TiGaPt10P2 [I4/mmm] by optPBE-vdW → volume 15.7 Å³/atom
tetragonal PtSiGe [P4/nmm] by MACE-MPA-0 (machine-learned potential) → volume 17.5 Å³/atom
orthorhombic Hf2ZrNi4Ge2Si2 [Immm] by BEEF-vdW → volume 14.7 Å³/atom
trigonal Cs2RuF6 [P-3m1] by DFT-r2SCAN → volume 18.6 Å³/atom
hexagonal Ba3SrTa2O9 [P6_3/m], biaxial ε∥ = +0.8%, (0001) plane by DFT-PBEsol → volume 16.4 Å³/atom; vs experiment: unstrained Ba3SrTa2O9 (P63/m): volume = 16.35 Å³/atom (diffraction)
hexagonal Ti2Sn [P6_3/mmc] by r2SCAN+rVV10 → volume 18.0 Å³/atom; vs experiment: volume = 17.81 Å³/atom (diffraction)
tetragonal AgCuBi [I4/mmm] by DFT (LDA) → volume 19.2 Å³/atom
monoclinic CdSbO2F [P2_1/m], uniaxial strain ∥ [010]: -2% by SevenNet-l3i5+D3(BJ) (machine-learned potential) → volume 15.6 Å³/atom